## MgCdZn2O4 (P3m1, #156)
DFT (PBEsol) results
calculated widest band gap in the vicinity of the Fermi level: 0.402 eV
calculated energy gap between occupied and unoccupied states: 0.402 eV

## SnGeSi4 (P-1), neutral Si-on-Ge antisite, 36-atom cell
HSE06@PBE results
calculated widest band gap in the vicinity of the Fermi level: 0.997 eV
calculated energy gap between occupied and unoccupied states: 0.997 eV

## ZrSnS3Se (P3m1, #156), neutral Se-on-Sn antisite, 24-atom cell
HSE06@PBE results
calculated widest band gap in the vicinity of the Fermi level: 1.565 eV
calculated energy gap between occupied and unoccupied states: 1.565 eV

## Cu2O (Pn-3m)
DFT (PBEsol) results
calculated widest band gap in the vicinity of the Fermi level: 0.434 eV
calculated energy gap between occupied and unoccupied states: 0.434 eV
experimental value: band gap = 2.1 eV (298 K)

## BiSc3Se2Te3S, neutral Sc vacancy (next to 3 Se and 3 Te) in a sheet, 20-atom cell
HSE06 hybrid DFT results
remark: doubtful: the cell, or its vacuum, may be too small for this result
calculated widest band gap in the vicinity of the Fermi level: 0.828 eV
net spin magnetisation per cell: 0.500 μB
largest local spin magnetic moment μ_spin: 0.093 μB

## Mg4HfTiO8 (P2221, #17), neutral Mg vacancy (site 2 of 3), 28-atom cell
r2SCAN meta-GGA results
calculated widest band gap in the vicinity of the Fermi level: 2.896 eV
calculated energy gap between occupied and unoccupied states: 0.000 eV

## ScBiSb2Te6, Cd substituting for Sb (site 1 of 2) in a sheet, 1 in 4
DFT (PBE) results
calculated widest band gap in the vicinity of the Fermi level: 0.738 eV
calculated energy gap between occupied and unoccupied states: 0.000 eV

## Si6ON7 (P1, #1), middle pair
HSE06@PBE results
calculated widest band gap in the vicinity of the Fermi level: 2.756 eV
calculated energy gap between occupied and unoccupied states: 2.756 eV

## SnSSe (P21/m, #11), P-on-Se substitution, 1 in 8
PBE+D3(BJ) results
remark: doubtful: the moment doesn't fit the electron count, so bands are partly filled on this k-mesh
calculated widest band gap in the vicinity of the Fermi level: 0.395 eV
calculated energy gap between occupied and unoccupied states: 0.000 eV
experimental value: SnSSe (alloy, P-3m1): band gap = 1.59 eV (nanostructure, diffuse reflectance)

## ordered Ge0.25Si0.75O2 (C2/m, #12), N-on-O substitution (site 2 of 3), 12.5% N
MS2 results
calculated widest band gap in the vicinity of the Fermi level: 1.991 eV
calculated energy gap between occupied and unoccupied states: 1.356 eV

## GaAl2N3 (R3), B substituting for Ga (site 1 of 2), 1 in 8
HSE06@PBE results
calculated widest band gap in the vicinity of the Fermi level: 4.598 eV
calculated energy gap between occupied and unoccupied states: 4.598 eV
experimental value: GaAl2N3 (alloy, P63mc): band gap = 4.87 eV (film, optical transmittance and reflectance)

## ordered Mo0.5W0.5Se2 (P-3m1, #164)
HSE06@PBE results
calculated widest band gap in the vicinity of the Fermi level: 1.364 eV
calculated energy gap between occupied and unoccupied states: 1.364 eV
experimental value: Mo0.5W0.5Se2 (monolayer, P63/mmc): optical gap = 1.63 eV (monolayer, 12 K, photoluminescence)

## phenacite-type Ge3N4, Bi-on-Ge substitution, 1 in 12
DFT-LDA results
remark: doubtful
calculated widest band gap in the vicinity of the Fermi level: 0.697 eV

## chalcopyrite MgSiN2 (I-42d), Al substituting for Si, 25% Al
HSE06 hybrid DFT results
calculated widest band gap in the vicinity of the Fermi level: 3.959 eV
calculated energy gap between occupied and unoccupied states: 0.000 eV
net spin magnetisation per cell: 1 μB
largest local spin magnetic moment μ_spin: 0.199 μB
experimental value: undoped MgSiN2 (wurtzite-type superstructure, orthorhombic, Pna21): band gap = 5.6 eV (powder, X-ray absorption and emission spectroscopy)

## GaAlO3 (R32, #155), neutral O vacancy (site 1 of 2), 40-atom cell
PBE+D3(BJ) results
calculated widest band gap in the vicinity of the Fermi level: 3.283 eV
calculated energy gap between occupied and unoccupied states: 3.283 eV
experimental value: GaAlO3 (alloy, R-3c): band gap = 6.45 eV (film, XPS energy-loss onset)

## HfTiO4 (P2/c)
DFT (PBEsol) results
calculated widest band gap in the vicinity of the Fermi level: 2.870 eV
calculated energy gap between occupied and unoccupied states: 2.870 eV
experimental value: HfTiO4 (orthorhombic, Pbcn): optical gap = 3.42 eV (film, as deposited, indirect allowed transition, XPS Hf:Ti 0.48:0.52, optical absorption)

## baddeleyite TiO2
DFT (PBE) results
calculated widest band gap in the vicinity of the Fermi level: 2.280 eV
calculated energy gap between occupied and unoccupied states: 2.280 eV
experimental value: TiO2 (anatase, I41/amd): band gap = 3.2 eV

## SnSi4Ge5 (Cm)
DFT (PBE) results
calculated widest band gap in the vicinity of the Fermi level: 0.328 eV
calculated energy gap between occupied and unoccupied states: 0.328 eV

## LuScSi2O7 (C2, #5), neutral Si vacancy, 33-atom cell
DFT (PBEsol) results
calculated widest band gap in the vicinity of the Fermi level: 3.898 eV
calculated energy gap between occupied and unoccupied states: 0.122 eV

## ordered Si0.875Ge0.125 (P-42m, #111), P-on-Si substitution (site 3 of 3), under +2.4% of biaxial strain in the (001) plane, 1 in 28
r2SCAN meta-GGA results
calculated widest band gap in the vicinity of the Fermi level: 0.239 eV
calculated energy gap between occupied and unoccupied states: 0.000 eV

## T2-MgAl2C2 (P-3m1), Sn substituting for Al, 1 in 12
r2SCAN meta-GGA results
calculated widest band gap in the vicinity of the Fermi level: 1.975 eV
calculated energy gap between occupied and unoccupied states: 0.000 eV

## MnWO4 (P2/c), Nb substituting for W, 1 in 4
PBEsol+U results
calculated widest band gap in the vicinity of the Fermi level: 1.236 eV
calculated energy gap between occupied and unoccupied states: 0.000 eV

## zinc-blende CuCl (F-43m), Br substituting for Cl, 1 in 16
r2SCAN meta-GGA results
calculated widest band gap in the vicinity of the Fermi level: 0.957 eV
calculated energy gap between occupied and unoccupied states: 0.957 eV
experimental value: undoped CuCl (F-43m): band gap = 3.4 eV (0 K)

## CsAs4F13 (I-4, #82), S-on-F substitution (site 2 of 4), 1 in 26
HSE06 hybrid DFT results
calculated widest band gap in the vicinity of the Fermi level: 3.021 eV
calculated energy gap between occupied and unoccupied states: 2.054 eV
net spin magnetisation per cell: 1 μB
largest local spin magnetic moment μ_spin: 0.336 μB